| Crystal | Space group | System | Method | Remark | Average volume per atom [Å³/atom] | lab value |
|---|---|---|---|---|---|---|
| In3AlCd2O8 | R-3m, #166 | - | PET-MAD-S 1.6 (machine-learned potential) | - | 12.9 | - |
| SnZnCu2O4 | P-3m1, #164 | - | PBEsol | - | 13.1 | - |
| VCr2O5 | Cmcm, #63 | - | PBE+U | - | 11.5 | - |
| FeInO3 | P63/mmc, #194 | -1% biaxial strain parallel to (0001) | PBEsol | - | 11.1 | unstrained FeInO3 (P63/mmc): volume 11.67 Å³/atom (296 K, diffraction) |
| Co2OTe | P21/m | - | SevenNet-0 (machine-learned potential) | doubtful | 14.0 | - |
| GaMnLiF6 | P321, #150 | - | PBE+U | - | 11.9 | - |
| SnZn2Li6Pt6Ge | Fmm2, #42 | - | PET-OMat-S (machine-learned potential) | - | 14.9 | - |
| Ga2ScBN4 | Pm, #6 | - | PET-OMAD-S (machine-learned potential) | - | 10.4 | - |
| AgCrTe2 | R3m | +3% biaxial strain in the (0001) plane | r2SCAN+rVV10 | - | 26.7 | - |
| zinc metagermanate ilmenite | - | under uniaxial strain of -2% in the [1-100] direction | rigid-ion Morse (force field) | - | 9.6 | - |
| V3NbO8 | Cm, #8 | - | MACE-MPA-0 (machine-learned potential) | - | 12.7 | - |
| CoNi3Si4 | Pm | at 8 GPa | GFN1-xTB (tight binding) | - | 12.5 | - |